Formula  Space group  Case  Method  Remark  Result  lab value
aluminum tantalate  Cmmm  -  DFT (r2SCAN)  -  enthalpy of formation -3.13 eV per atom  -
molybdenum sulfide selenide  P-3m1  ε_biax = +2.4% in the (0001) plane  PBE+D3(BJ)  -  calculated lowest direct band-gap energy E_dir 1.354 eV  -
Sm2NiAlO6 (samarium nickel aluminum oxide)  P4/mmm  pressurized to 4.5 GPa  DFT (PBE)  -  density of states within about 0.2 eV of the Fermi energy 1.326 states/eV per atom; spin polarization P close to the Fermi level 93.23 %; highest spin moment of any atom 5.096 μB  -
Ta2WN3 (tantalum tungsten nitride)  R32  -  SevenNet-l3i5 (machine-learned potential)  -  G_VRH 145.8 GPa; polycrystalline Young's modulus (Hill) 378.4 GPa; C11 472.8 GPa; C12 232.5 GPa; C13 158.3 GPa; C33 790.1 GPa  -
Ba2FeNbO6  Pmm2  -  DFT (r2SCAN)  -  density of states within about 0.2 eV of the Fermi energy 0.136 states/eV per atom; spin polarization P close to the Fermi level -63.12 %; highest spin moment of any atom 3.983 μB  -
InScAl2N4 (indium scandium aluminum nitride)  P-42m  -  DFT (PBE)  -  lowest ω_opt(Γ) (< 0 if imaginary) 166.6 1/cm; direction-averaged optical dielectric constant 6.014; isotropically averaged refractive index n(λ → ∞) 2.452; n_e − n_o 0.063  -
zinc-blende NbN  F-43m  -  DFT (r2SCAN)  -  density of states within about 0.2 eV of the Fermi energy 0.658 states/eV per atom; mean carrier speed at the Fermi energy 3.842 10⁵ m/s  -
Hg2SeTe  P-4m2  -4.5% uniaxial strain along [001]  Stillinger-Weber (force field)  -  cell volume per atom 30.5 A^3/atom  -
Li3SbTe3S  R3m  -  SevenNet-l3i5 (machine-learned potential)  -  enthalpy of formation -0.63 eV per atom  -
Hf3GeO8  P2/m  -  MACE-MPA-0 (machine-learned potential)  -  G_VRH 98.89 GPa; polycrystalline Young's modulus (Hill) 254.7 GPa; polycrystalline Poisson's ratio ν (Hill average) 0.288; longitudinal acoustic velocity (polycrystalline average) 6.240 km s⁻¹; isotropic aggregate V_S 3.408 km s⁻¹; θ_D^el 494.7 K  -
Cd6S3Se2Te  Cm  -1% uniaxial strain along [001]  PBE+D4  -  hole effective mass (harmonic mean over directions) 0.256 m₀  -
NbVN2 (niobium vanadium nitride)  P-62m  -  DFT (PBEsol)  -  enthalpy of formation -1.30 eV per atom  -
Cu2GaAlO4 (copper gallium aluminum oxide)  P-3m1  -  PBE0  -  calculated lowest direct band-gap energy E_dir 4.638 eV  -
beta-lithium metatitanate  C2/c  ε_biax = -1% in the (100) plane  DFT (PBE)  -  first-shell O bond distance (max.) 2.215 angstrom; strain component in the direction normal to (100) 0.694 %  -
calcite-type scandium borate  -  ε_biax = +1.2% in the (0001) plane  DFT (LDA)  -  strain energy 3.178 meV per atom; average in-plane stress (tensile positive) 4.374 GPa  -
NaBiO2 (sodium bismuth oxide)  P63/mmc  -  HSE06@PBE  -  calculated lowest direct band-gap energy E_dir 2.771 eV  -
TaNb2C3 (tantalum niobium carbide)  C2/m  ordering with C2/m symmetry, 39% of pairs unlike  DFT (r2SCAN)  -  enthalpy of formation -0.60 eV per atom  -
BiS2  Pa-3  -  DFT (LDA)  doubtful: it includes the strain energy of another functional's geometry  enthalpy of formation -0.11 eV per atom  -
Sr2NiVO6 (strontium nickel vanadium oxide)  P4/mmm  -  PET-OMat-S (machine-learned potential)  -  G_VRH 80.23 GPa; polycrystalline Young's modulus (Hill) 199.6 GPa; C11 261.9 GPa; C12 77.27 GPa; C13 79.41 GPa; C33 187.2 GPa  -
HfZr2TiO8 (hafnium zirconium titanium oxide)  C222  +1.6% axial strain in the [001] direction  PBEsol0  -  calculated lowest direct band-gap energy E_dir 5.258 eV  -
NaLiNb2O6 (sodium lithium niobium oxide)  R3  -  DFT (PBE)  -  enthalpy of formation -2.54 eV per atom  -
Fe3Co2Pt intermetallic  P4/mmm  ε_biax = -1.5% in the (001) plane  DFT (PBEsol)  doubtful  strain energy 1.869 meV per atom  -
ScAl7N8  Cm  -  DFT (PBEsol)  -  shortest Sc–neighbor distance in the first coordination shell 2.036 angstrom; first-shell Sc bond distance (max.) 2.066 angstrom  -
aluminum antimonide  F-43m  -  DFT (LDA)  -  calculated lowest direct band-gap energy E_dir 1.514 eV  smallest direct gap 2.3 eV (zincblende, 0 K, at zone centre)
hexagonal close-packed rhenium  -  -  DFT (r2SCAN)  -  cell volume per atom 14.7 A^3/atom  volume 14.71 Å³/atom (diffraction)
PbIn2ZrO6 (lead indium zirconium oxide)  R32  pressurized to 1.5 GPa  DFT (PBE)  -  cell volume per atom 13.8 A^3/atom  -
In2TeSe  -  2D form, -1% equibiaxial in-plane strain  DFT (LDA)  -  EA 4.06 eV  -
Re4SeTe7  P3m1  -  DFT (LDA)  -  density of states within about 0.4 eV of the Fermi energy 0.809 states/eV per atom  -
Al2SeS  Pmn21  +0.8% axial strain in the [100] direction  PET-OMat-S (machine-learned potential)  -  strain energy 0.376 meV per atom; longitudinal stress in uniaxial tension (+) or compression (−) 0.607 GPa  -
Ni4SiGe3  P21/m  +0.8% biaxial strain in the (010) plane  DFT (LDA)  -  cell volume per atom 12.5 A^3/atom  -
ScVAs2Br2  Pm  +0.5% axial strain in the [010] direction  PBE+D3(BJ)  -  cell volume per atom 22.8 A^3/atom  -
Si2GeSn  P-4m2  ε_biax = +0.5% in the (110) plane  mBJ  -  calculated lowest direct band-gap energy E_dir 0.857 eV  -